DFT results

## Mg4ScSe5 in #139, Ca incorporated on the Mg sublattice (site 2 of 2), substituted fraction x = 1/20
SevenNet-0 (machine-learned potential) results
substitution energy: -1.5 eV

## Cs4RuO4 in #87, Br incorporated on the O sublattice, substituted fraction x = 1/16
Hartree-Fock results
remark: not the ground state; doubtful
calculated widest gap near the Fermi level: 8.660 eV

## Pd2InF8 in #12
HSE06 results
density of states within about 0.4 eV of the Fermi level: 0.114 states/eV per atom

## ScAsTe in #129, Si incorporated on the As sublattice, substituted fraction x = 1/8
LDA results
density of states within about 0.4 eV of the Fermi level: 0.317 states/eV per atom

## PtPdAgGa in #99, neutral vacancy on the Ga sublattice, simulation box of 32 atoms
r²SCAN+SOC results
density of states within about 0.4 eV of the Fermi level: 0.268 states/eV per atom

## SnZrGe2O7 in #5, neutral vacancy on the O sublattice (site 3 of 4), simulation box of 33 atoms
HSE06 results
largest shift of a host atom: 0.338 Å

## Sr2Mn2OSe2F2 in #139, Bi incorporated on the Se sublattice, substituted fraction x = 1/8
r2SCAN results
lattice constant a: 4.137 Å
lattice constant c: 19.23 Å
mean distance from the doped site to its 4 nearest neighbours: 2.863 Å
change in volume per atom: 1.728 %

## Sc5O2 in #2, neutral vacancy on the O sublattice, supercell of 28 atoms, under scandium-rich conditions
r2SCAN results
formation energy: -0.1 eV

## Pt2CuGa in #139, neutral Ga antisite on the Cu site, 32-atom supercell, referenced to the pure elements
SevenNet-0 (machine-learned potential) results
formation energy: -0.5 eV

## Pb2Sn2SeTe3 in R-3m
LDA results
remark: doubtful: it includes the strain energy of another functional's geometry
formation energy: -0.3 eV per atom

## BaCa3Mg4Bi8 in I4mm
HSE06 results
calculated band gap: 0.0 eV

## InCoSb in F-43m, neutral In-on-Co antisite, 24-atom cell
LDA results
density of states within about 0.4 eV of the Fermi level: 0.493 states/eV per atom

## Cu4Ga3FeS8 in #5
MACE-MPA-0 (machine-learned potential) results
volume: 19 Å³ per atom

## orthorhombic BaCu2S2
HSE06 results
volume: 20 Å³ per atom
experiment: volume 19.51 Å³/atom (diffraction)

## Sr2Sn, slab cut parallel to the (001) plane, approx. thickness 10 Å, Eu instead of the outermost Sr
PBEsol results
mean distance to the nearest neighbour: 3.287 Å
height between the outermost atoms: 8.062 Å
distance from a replaced site to the nearest atom of the rest of the film: 3.236 Å

## MgNiO2 in #47
r2SCAN results
calculated widest gap near the Fermi level: 2.459 eV
calculated gap between filled and empty levels: 2.459 eV

## Al4Zr2C5 in R-3m, Pt substituting for Al (site 2 of 2), 25% Pt
r²SCAN+rVV10 results
density of states within about 0.4 eV of the Fermi level: 0.153 states/eV per atom

## CoCu3Al4 in #123, (110) slab, film thickness 4.1 Å
r2SCAN results
magnetic moment: 0.1 μB per atom

## In7GaSe8, neutral vacancy on the In sublattice (site 1 of 3) in a sheet, 32-atom supercell, referenced to the pure elements
HSE06 results
remark: doubtful: it includes the strain energy of another functional's geometry
formation energy: 3.4 eV

## Ta2W2MoSi10 in #42, neutral vacancy on the W sublattice (site 1 of 2), simulation box of 45 atoms
HISS results
density of states within about 0.4 eV of the Fermi level: 0.203 states/eV per atom

## InGa2N2As in #156, (11-20) slab, film thickness 3.6 Å
optB88-vdW results
remark: doubtful: it includes the strain energy of another functional's geometry
surface energy: 0.6 J/m²

## ZrAuCu in I4mm
MACE-MPA-0 (machine-learned potential) results
formation energy: -0.4 eV per atom

## SiGe3S8 in #1
rVV10 results
shear modulus (Hill average): 9.22 GPa
Young's modulus (Hill average): 23.79 GPa
highest zone-centre vibration of the computed cell: 518.8 cm⁻¹
energy of mixing from SiS2 and GeS2 in the P21/c structure: 0.853 meV/atom
Poisson's ratio (Hill average): 0.290

## Pb5SSe3Te in I4mm, neutral Pb vacancy (next to 1 S and 5 Se), 30-atom cell
HSE06 results
calculated widest gap near the Fermi level: 0.982 eV
calculated gap between filled and empty levels: 0.000 eV

## LaAgOSe in #129, (100) slab, film thickness 4.1 Å
vdW-DF2 results
ionization energy: 5.0 eV

## TaH2, slab cut parallel to the (111) plane, approx. thickness 10 Å, O instead of the outermost H
PBEsol results
height between the outermost atoms: 9.888 Å
distance from a replaced site to the nearest atom of the rest of the film: 2.094 Å

## RuGaF6 in #148, neutral interstitial Cu, 32-atom supercell, referenced to the pure elements
HSE06 results
remark: doubtful: it includes the strain energy of another functional's geometry
formation energy: 2.6 eV

## IrRhCoNi in #160, (11-20) slab, film thickness 5.3 Å
MACE-MPA-0 (machine-learned potential) results
surface energy: 2.4 J/m²

## SrI4 in #2, neutral vacancy on the I sublattice (next to 1 I and 3 Sr), supercell of 30 atoms, under iodine-rich conditions
r2SCAN results
formation energy: 1.8 eV

## La6IrCoPt2 in #146
HSE06 results
density of states within about 0.4 eV of the Fermi level: 0.629 states/eV per atom

## RhPt8 in #139, Al incorporated on the Pt sublattice (next to 11 Pt and 1 Rh), substituted fraction x = 1/24
BEEF-vdW results
density of states within about 0.4 eV of the Fermi level: 1.462 states/eV per atom

## Ti2Ge in #194
PBEsol results
volume: 15 Å³ per atom